First-principles data

At the r2SCAN+rVV10 level, kesterite Ag2ZnGeS4 shows a ρ_calc of 4.73 g/cm^3, an E_hull (compound itself excluded from the hull) of -10 meV atom⁻¹ and a cohesive energy of 3.52 eV atom⁻¹. In the lab, Ag2ZnGeS4 (tetragonal) shows a density of 4.6799 g/cm³ (calculated from X-ray lattice parameters). At the r2SCAN, with independent particles level, LaHo2S4 (Cmcm) shows an imaginary refractive index k of the film at 365 nm of 0.09 and a Re(ñ) of the film at 365 nm of 2.83. At the r2SCAN level, Sr3La2Ge3O12 garnet shows a net magnetic moment μ of 0.00 Bohr magnetons per atom. According to r2SCAN, Zr3GeN2 (P6_3/mmc) has a √⟨v_F²⟩ of 5.59 10⁵ m/s, an ωp,a of 4.22 eV, a plasma frequency along the b axis of 4.22 eV and a plasma frequency along the c axis of 3.91 eV. According to r2SCAN, quasi-harmonic to first order, FeCo2 (P4/mmm) has a mean linear thermal expansion coefficient at 300 K from r2SCAN of 8.4 10⁻⁶/K, a mean αL (r²SCAN, 300–1000 K) of 9.1 10⁻⁶/K, an average Grüneisen parameter at 300 K (r2SCAN) of 1.46 and a r2SCAN thermal pressure coefficient at 300 K of 4.95 MPa/K. According to vdW-DF-cx, Tl2Te3 (C2/c) has a cell volume per atom of 32.2 Å³/atom. When Tl2Te3 (Cc) is measured, the volume is 32.91 Å³/atom (diffraction). At the r2SCAN level, Hf4MoN4 (I4/m) shows a shear modulus G of 155 GPa and a Young's modulus of 388 GPa. At the r2SCAN level, Zr6GaC4 (Cmcm) shows an enthalpy of formation of -0.92 eV atom⁻¹. At the Boltzmann equation in r2SCAN+U level, karrooite (MgTi2O5) (Cmcm) (temperature: 300) shows an isotropically averaged lattice contribution to the thermal conductivity at 300 K (DFT+U, r2SCAN functional) of 10.86 W/mK, a smallest principal value of the lattice thermal conductivity tensor at 300 K from the Boltzmann transport equation with r²SCAN+U of 10.20 W/mK, a lattice thermal conductivity anisotropy κ_max/κ_min at 300 K (r2SCAN+U, BTE) of 1.14, an average frequency-normalised phonon broadening at 300 K from r2SCAN+U Boltzmann transport calculations of 2.59 % and a coherence fraction κC/κL at 300 K (r2SCAN+U, BTE) of 6.23 %. According to strained cells' stresses (r2SCAN), ScNbNi2Sn2 (R3m) has a longitudinal modulus used as AMSET input of 232 GPa. According to r2SCAN, sinoite (Si2ON2) (remark: without LO-TO splitting) has an ω_max(Γ) of 1080 cm-1. At the r2SCAN+rVV10 level, Sn2P2Se6 (Pc) shows a net magnetic moment μ of 0.00 Bohr magnetons per atom. At the r2SCAN level, Zr3Nb2Ge3 (P6_3/mcm) shows an electrical resistivity due to phonon scattering at 300 K in the direction of highest conductivity, calculated with r²SCAN of 33.00 micro-ohm cm. According to Boltzmann equation in r2SCAN, Cs2S2 (Immm) has a mean relative phonon linewidth at 300 K (BTE, r2SCAN) of 12.32 %. At the Meep, on r2SCAN level, L12 MnPd3 (Pm-3m) shows a wire-grid polarizer extinction ratio at 365 nm of 27.9 dB and a 365 nm transmittance as a wire-grid polarizer of 67 %. At the r2SCAN+rVV10 level, RbReO4 (I4_1/a) shows a ρ_calc of 5.15 g/cm^3, an E_hull (compound itself excluded from the hull) of -171 meV atom⁻¹ and a cohesive energy of 5.43 eV atom⁻¹. Experimentally, it has a density of 4.99 g/cm³ (H0_4). At the r2SCAN level, Sr3Al3N5 (P-1) shows a shear modulus G of 57 GPa and a Young's modulus of 147 GPa. According to HSE06, Bi2Sn2Te5 (P-3m1) has a calculated direct band gap of 0.81 eV and a calculated SOC-corrected band gap of 0.08 eV. At the r2SCAN level, the (001) surface of wurtzite-derived Zn2SbN3 (Cmc21) (remark: may be polar) shows a specific surface energy of 1.44 J/m2. According to r2SCAN, Sc6Ni2In (Immm) has a net magnetic moment μ of 0.00 Bohr magnetons per atom. According to r2SCAN, BaTa2O6 (Fm-3m) has a ρ_calc of 7.79 g/cm^3, an E_hull (compound itself excluded from the hull) of 76 meV atom⁻¹ and a cohesive energy of 7.10 eV atom⁻¹. As measured, BaTa2O6 (hexagonal, P6/mmm) has a density of 7.65 g/cm³ (experimental density). At the Boltzmann equation in r2SCAN level, brownmillerite Sr2In2O5 (Ima2) shows a ratio of coherence conductivity κc to total lattice thermal conductivity κL at 300 K (BTE with the r2SCAN functional) of 18.55 %, a ratio of κL in the most conductive direction to that in the least conductive at 300 K (Boltzmann transport, r²SCAN) of 1.09, a κ_lat along the lowest-conductivity axis (T = 300 K, BTE, r²SCAN) of 2.39 W/mK, a mean relative phonon linewidth at 300 K (BTE, r2SCAN) of 4.05 % and an isotropic average of the lattice thermal conductivity at 300 K at the r2SCAN level of 2.5 W/mK. According to Boltzmann equation in r2SCAN+U, murdochite-type Ni6MnO8 (Fm-3m) has a coherence fraction κC/κL at 300 K (r2SCAN+U, BTE) of 2.94 % and a mean relative phonon linewidth at 300 K (r2SCAN+U) of 1.6 %. According to G0W0 from r2SCAN, NaGaP (C2/m) has a Nv*K* (holes, G_0W_0) of 2.9, a single-shot GW effective mass of holes in the lightest direction of 0.30 m_e, a maximum directional hole effective mass (G₀W₀) of 1.66 m_e, an assured Nv*K* for holes from single-shot GW of 2.9 and an assured valence-band density of states effective mass in the G0W0 approximation of 1.31 m_e. At the r2SCAN+U level, NiSn(BO3)2 (R-3) shows a cell volume per atom of 9.5 Å³/atom. At the r2SCAN level, Sr3Nb2O7 (I4/mmm) shows a net magnetic moment μ of 0.00 Bohr magnetons per atom. According to r2SCAN, Pd4Zn9 (I-42m) has an enthalpy of formation of -0.37 eV atom⁻¹. At the HSE06 level, ZnGaAsS (R3m) shows a calculated VBM–CBM gap of 1.92 eV. At the HSE06 level, alpha-BiB3O6 (C2) shows a calculated VBM–CBM gap of 5.42 eV. When it is measured, the band gap is 4.55 eV (single crystal). At the r2SCAN level, BiRuTe (P2_1/c) shows a net magnetic moment μ of 0.00 Bohr magnetons per atom. According to HSE06, on the structure from r2SCAN+U, of the electrons alone, at long wavelengths, GeV3O9 (Cc) has an optical birefringence of 0.073 and a refraction index of 2.035. According to r2SCAN, a (10-11) slab of WC-type MoC has a specific surface energy of 3.52 J/m2.